compound & symmetry & theory & mean atomic volume [Å3/atom] & lab value \\
\hline
VOs2 & I4/mmm & DFT-PBE & 14 & - \\
RbF2 & I4/mmm & DFT-HSE06 & 22 & - \\
hexagonal Ni$_3$ZrB$_2$ & P$\bar{6}$2m, #189 & DFT-PBE & 11 & - \\
Si6C8N3F15 & P-3 & r2SCAN+rVV10 & 12 & - \\
rorisite (CaClF) & P4/nmm, #129 & rev-vdW-DF2 & 17 & volume = 17.23 Å³/atom (diffraction) \\
orthorhombic Sc$_2$ClF$_5$ & Amm2, #38 & r2SCAN+rVV10 & 18 & - \\
monoclinic ScCoSrO$_5$ & C2/c, #15 & r2SCAN+U & 14 & - \\
CuCoSe2Br4 & Fdd2 & r2SCAN+rVV10 & 24 & - \\
monoclinic GaCrHF$_7$ & Pc, #7 & r2SCAN+U & 12 & - \\
tetragonal Al$_4$CuP$_3$S$_2$ & I$\bar{4}$m2, #119 & r2SCAN+rVV10 & 20 & - \\
monoclinic Hg$_{15}$Mn$_2$O$_3$ & C2/m, #12 & DFT-r2SCAN & 22 & - \\
orthorhombic Co$_2$Bi$_2$Sr$_3$O$_9$ & Imm2, #44 & DFT-r2SCAN & 15 & - \\
tetragonal CsSH & I4/m, #87 & r2SCANh & 26 & - \\
anti-La2O3-type Mg$_3$Sb$_2$ & - & DFT-PBE & 27 & volume = 26.18 Å³/atom (diffraction) \\
monoclinic MoInSr$_2$O$_6$ & P2$_1$/c, #14 & r2SCAN+U & 13 & - \\
trigonal RuCs$_2$H$_6$Te & P$\bar{3}$m1, #164 & DFT-r2SCAN & 21 & - \\